{"compound": "cubic SnSiO4", "space_group": "#216", "method": "DFT-PBE", "ΔEf [eV atom⁻¹]": -1.98}
{"compound": "trigonal Hf4S5SeTe2", "space_group": "#156", "system": "at a pressure of 2 GPa", "method": "PBE+D3(BJ)", "DOS within ~0.4 eV of EF [states/eV per atom]": 0.434}
{"compound": "MgZn2O3", "space_group": "Cm", "system": "+3.6% biaxial strain in the (100) plane, other dimensions held", "method": "DFT (r2SCAN)", "calculated E_gap [eV]": 1.76, "measured": "MgZn2O3 (alloy, P63mc): band gap = 3.99 eV (film, optical transmission)"}
{"compound": "NbMo3S8", "space_group": "P-6m2", "system": "+1.5% uniaxial strain along [0001], other dimensions held", "method": "PBE+D3(BJ)", "mean nearest-neighbour distance [angstrom]": 2.416, "smallest first-neighbour distance of sulfur [angstrom]": 2.407, "distance from S to its farthest first-shell neighbor [angstrom]": 2.443}
{"compound": "MnZn3", "space_group": "P4/mmm", "system": "+1.6% biaxial strain in the (001) plane, other dimensions held", "method": "DFT-PBE", "DOS within ~0.4 eV of EF [states/eV per atom]": 0.419, "largest local spin magnetic moment μ_spin [μ_B]": 2.822, "measured": "unstrained MnZn3 (α): ordered moment = 2.5 μB (for Mn, neutron diffraction)"}
{"compound": "cubic gold dioxide", "space_group": "#225", "method": "TPSS", "DOS within ~0.2 eV of EF [states/eV per atom]": 0.801, "avg. Fermi velocity vF [10⁵ m/s]": 3.346}
{"compound": "trigonal Ga2TeSe", "space_group": "#156", "method": "DFT (LDA)", "remark": "doubtful: the gap is so narrow that the bands may be inverted", "hole eff. mass (directional harmonic avg.) [m0]": 0.090}
{"compound": "cubic cobalt monogermanide", "space_group": "#221", "method": "DFT-PBE", "magnetic moment per atom [μB per atom]": 0.38}
{"compound": "monoclinic Rb2CuCoF6", "space_group": "#12", "method": "PBE+U", "ΔEf [eV atom⁻¹]": -2.48}
{"compound": "cubic trizinc diantimonide", "space_group": "#224", "method": "DFT-PBEsol", "remark": "doubtful", "DOS within ~0.2 eV of EF [states/eV per atom]": 0.253}
{"compound": "KCrF3", "space_group": "I4/mcm", "method": "DFT-PBEsol", "a-axis length [angstrom]": 5.829, "c-axis lattice parameter [angstrom]": 8.242, "D_calc [g/cm³]": 3.512, "mean nearest-neighbour distance [angstrom]": 2.227, "measured": "a = 4.274 Å (tetragonal distorted perovskite)"}
{"compound": "monoclinic VTi2ZrN4", "space_group": "#10", "system": "biaxial ε∥ = -1%, (010) plane", "method": "PET-OMat-S (machine-learned potential)", "mean atomic volume [Å3/atom]": 10.0}